## Ga₃AlAs₂P₂ (space group Cm, No. 8)
PBEsol results
average P-site bond length (4 nearest neighbors): 2.371 Å

## HfZrN (space group Cmmm), -1.6% biaxial strain in the (100) plane
r2SCAN+rVV10 results
Fermi-level density of states: 0.404 states/eV per atom

## lutetium monotelluride (LuTe) (space group P6₃/mmc, No. 194)
PBEsol results
volume: 26.3 A^3/atom
expt.: LuTe (Fm-3m): volume = 26.48 Å³/atom (diffraction)

## Ga₄N₃Cl₃, 2D sheet, -1% uniaxial strain along the shortest lattice vector
PBE+D3(BJ) results
remark: doubtful
EA: 4.06 eV